DFT results

rock-salt ScAs [Fm-3m], neutral F interstitial, As-rich limit, 32-atom supercell by PBEsol => defect formation energy -1.55 eV
Zr, thin (11-20)-oriented layer, with a thickness of about 8 Å by WC => near-Fermi-level density of states (DOS, window half-width ≈ 0.2 eV) 1.190 states/eV per atom
MgHgTe2 [R3m], (11-20) surface, 4.6 Å film by r2SCAN => calculated smallest direct gap 2.278 eV
Ga2AlBi3 [P3m1] by PBE (remark: doubtful) => near-Fermi-level density of states (DOS, window half-width ≈ 0.4 eV) 0.101 states/eV per atom
ordered GeS0.5Se0.5 [Pmc2_1], two-dimensional crystal, number of layers: 1 by optB88-vdW => cleaving energy 0.53 J/m2
ordered CdAs0.5P1.5 [C2], Ga dopant on a Cd site, 1 of 8 replaced by PBEsol => unit-cell edge length a 9.001 Å, length of lattice vector b 7.515 Å, lattice parameter c 4.515 Å, average distance from the dopant site to its 4 nearest neighbors 2.542 Å, volume change per atom -0.870 %
Cs3KNa4Se4 [P-43m] by PET-OMAD-S (machine-learned potential) => frequency of the highest optical mode at Γ in the computed cell 145.2 cm⁻¹
GaScAl2O6 [R3] by r2SCAN (remark: doubtful: it includes the strain energy of another functional's geometry) => formation energy -3.06 eV atom⁻¹
ordered Ge0.5Si0.5O2 [Cmmm], (010)-oriented surface, film thickness 12.4 Å by HSE06 => ionization energy 9.00 eV
BaSnS2 [P2_1/c], (010)-oriented surface, film thickness 12.0 Å by PBE+D3 => electron affinity (EA) 1.81 eV
ordered Hf0.5Ti0.5Si [Pmc2_1], (010)-oriented surface, film thickness 5.1 Å by PBE (remark: doubtful: it includes the strain energy of another functional's geometry) => surface formation energy 2.40 J/m2
SiGe3H, two-dimensional crystal by vdW-DF => electron affinity (EA) 3.97 eV
Ba2SrP2O8 [R-3m], neutral vacancy on the Ba sublattice, 26-atom host supercell by PBEsol => M_tot per cell 2.002 μB, maximum atom-resolved spin moment 0.257 μB
MoTe2 [P21/m], sheet, 1 layer by LDA => work function φ 4.66 eV; vs lab value: MoTe2 (1T' (monoclinic), P21/m): work function = 4.5 eV (film, UPS)
MgTiAgTl [F-43m], (110) surface, 4.8 Å film by PBE => surface formation energy 0.73 J/m2
ordered SnS0.5Se0.5 [Pmc2_1], two-dimensional crystal, 4-layer slab by PBE (remark: doubtful) => ionization energy 4.56 eV
PtAu2Cu9 [P-3m1], (0001) surface, 19.2 Å film by PBEsol => surface formation energy 1.51 J/m2
InGaBi2 [P3m1] by PET-OMAD-S (machine-learned potential) => atomic volume 34.8 Å^3/atom
La [I4/mmm], substitutional Sr atom, 1 of 36 replaced by r2SCAN => substitution energy 0.29 eV
Cd2SeTe [R3m] by PBE => unit-cell edge length a 4.533 Å, lattice parameter c 22.19 Å
scheelite-type BaWO4 [I41/a], (001) surface, 12.9 Å film by rSCAN (remark: doubtful: it includes the strain energy of another functional's geometry) => surface formation energy 0.44 J/m2
ordered ZnS0.6Se0.4 [Cm], neutral antisite Se on the S sublattice (site 2 of 3), vs. pure elements, 30 atoms/cell by PBE (remark: doubtful: it includes the strain energy of another functional's geometry) => defect formation energy 0.38 eV
Ti [Fm-3m] by PBE => near-Fermi-level density of states (DOS, window half-width ≈ 0.4 eV) 1.701 states/eV per atom
CuFeCl4 [C2/m] by rev-vdW-DF2 => formation energy -0.78 eV atom⁻¹
TaWS4 [P-6m2], neutral vacancy on the W sublattice, vs. pure elements, 24 atoms/cell by PET-MAD-S 1.6 (machine-learned potential) (remark: doubtful: it includes the strain energy of another functional's geometry) => defect formation energy 5.61 eV
ordered Sr0.5Ba0.5H2 [P4/mmm], (101)-oriented surface, film thickness 7.1 Å by HSEsol => ionization energy 4.79 eV
ordered PdGe0.25Si0.75 [Pm], Sb dopant on a Si site (site 2 of 3), -3% biaxial strain in the (010) plane (indexed on the ordered cell), 16.7% Sb doping by PBEsol => near-Fermi-level density of states (DOS, window half-width ≈ 0.4 eV) 0.304 states/eV per atom
ordered In0.5Ga0.5As0.5Sb0.5 [Pmm2], (100)-oriented surface, film thickness 10.9 Å by LDA => ionization energy 4.68 eV
V2CoNiSi2 [P-4m2], neutral Co self-interstitial, 24-atom host supercell by r2SCAN => maximum atom-resolved spin moment 1.450 μB
Ta3VNb2N6 [P31m] by PET-OMat-S (machine-learned potential) => S-wave velocity of the polycrystalline material 3.978 km s⁻¹, θ_D from elastic constants 586.2 K
ordered W0.75Mo0.25SeTe [Pm], Sb dopant on a W site (next to 4 Se, 2 Te and 2 W), 1 of 6 replaced by rVV10 => substitution energy 2.05 eV
PtNiSi2 [Pmn2_1], (100)-oriented surface, film thickness 5.2 Å by r2SCAN => near-Fermi-level density of states (DOS, window half-width ≈ 0.2 eV) 0.405 states/eV per atom